First-principles data

formula	symmetry	theory	result	experiment
Mg3Cr2O8	C2221	r2SCAN+U	site moments (Cr) 0.85 μB	-
Ba4ZnNb3O12	Im-3m	r2SCAN	site moments (Nb) 0.15 μB	-
Rb2Pd3US6	Fmmm	r2SCAN	site moments (U) 1.81 μB	-
CuMn4AlSe8	F-43m	r2SCAN	site moments (Cu) -0.18 μB; site moments (Mn) 3.99 μB; site moments (Al) 0.05 μB	-
K3AmF8	I4/mmm	r2SCAN	site moments (Am) 3.80 μB	-
K2BaNpS4	P2/m	r2SCAN+rVV10	site moments (Np) 2.95 μB	-
RhPt12Cu3	P4/mmm	r2SCAN	site moments (Rh) 1.00 μB	-
Sr2CaPd7Pt2	R-3m	r2SCAN	site moments (Pt) 0.16 μB	-
CsNa4Ag3F12	Im-3	r2SCAN	site moments (Ag) 0.37 μB; site moments (F) 0.07 μB	-
SrBiMn2O6	I4mm	r2SCAN+U	site moments (Mn) 3.09 μB	-
Sc6Sn2As	P-62m	r2SCAN	site moments (Sn) -0.03 μB; site moments (As) -0.03 μB	-
CdMn2TiO6	R3	r2SCAN+U	site moments (Ti) 0.06 μB	-
Sr2ZnSbO6	R-3	r2SCAN	site moments (Zn) 0.09 μB; site moments (O) 0.15 μB	-
BaScSi	P4/nmm	r2SCAN	site moments (Ba) 0.11 μB; site moments (Sc) 0.30 μB; site moments (Si) -0.05 μB	-
Ag4FeF8	C2/m	r2SCAN+U	site moments (Fe) 4.06 μB	-
MnHfN2	I41/amd	r2SCAN	site moments (Mn) 3.87 μB; site moments (N) 0.11 μB	-
Rb3Ca2CuCl9	C2/m	r2SCAN+rVV10	site moments (Cu) 0.63 μB	-
FeNi3Pt4	I4/mmm	r2SCAN	site moments (Fe) 3.44 μB; site moments (Pt) 0.42 μB	-
CrNi3Rh12	P4/mmm	r2SCAN	site moments (Cr) -2.64 μB	-
Rb4CeY3Te8	R-3m	r2SCAN+rVV10	site moments (Ce) 1.04 μB	-
Na4Ce3NpS8	R-3m	r2SCAN	site moments (Ce) 1.01 μB; site moments (Np) 3.63 μB	-
Pd2RhO4	C2/m	r2SCAN	site moments (Rh) 0.38 μB	-
K2AgNpCl8	P2/m	r2SCAN+rVV10	site moments (Ag) -0.37 μB; site moments (Np) 2.80 μB	-
MnCo3	P-6m2	r2SCAN	site moments (Mn) 3.44 μB	Co0.75Mn0.25 (alloy, Fm-3m): ordered moment = 0.21 μB (for Mn, average moment)